Simulation summary

bismuth niobate (BiNbO4) (space group C2, No. 5) by a switching path (energies and Berry phases in r²SCAN) => ideal switching field 43.7 MV/cm
Ag2BaSiSe4 (space group I222, No. 23) by r2SCAN meta-GGA => formation energy -0.93 eV per atom
beta-tellurium trioxide by HSE06 hybrid DFT => calculated least direct gap 2.95 eV
Sc5Rh4Cd7 intermetallic (space group P4/mmm, No. 123) by r²SCAN, from the Fermi surface => mean plasma frequency 4.10 eV
rubidium tin oxide (Rb2Sn2O3) (space group Pmmn, No. 59) by r²SCAN+rVV10 => magnetic moment 0.00 μB per atom
L12 ZrAl3 (space group Pm-3m) by r2SCAN meta-GGA => phonon-limited resistivity at 300 K along the best direction in r2SCAN 9.93 μΩ cm, ratio of the highest to the lowest resistivity by direction in r2SCAN 1, phonon-limited resistivity at 77 K by Ziman's formula in r2SCAN 1.02 μΩ cm, rise of the phonon-limited resistivity with temperature at 300 K in r2SCAN 0.39 % per K, Drude lifetime of the electrons at 300 K in r2SCAN 10.6 fs, plasma energy in r2SCAN 6.81 eV
rhodium hydride (Rh3H8) (space group Pm-3m, No. 221) by linear response in r²SCAN => electron-phonon coupling λ 0.82
CuRhTe2 (space group P-3m1) by r²SCAN+rVV10 => volume 20.1 Å³ per atom
chalcopyrite CdSnP2 (space group I-42d) by G₀W₀@r²SCAN (with r²SCAN's spin-orbit coupling added) => calculated least direct gap by G0W0 with spin-orbit coupling 1.11 eV, calculated excess of the least direct gap over the band gap by G0W0 with spin-orbit coupling 0.00 eV
rubidium dibromoiodide (RbIBr2) (space group R-3m, No. 166) by r²SCAN+rVV10 => magnetic moment 0.00 μB per atom
Th2PNF2 (space group P4/nmm) by r2SCAN meta-GGA => formation energy -2.92 eV per atom
tetragonal silver tantalate by HSE06 hybrid DFT => volume 12.2 Å³ per atom; vs experiment: AgTaO3 (R3c): volume 12.10 Å³/atom (diffraction)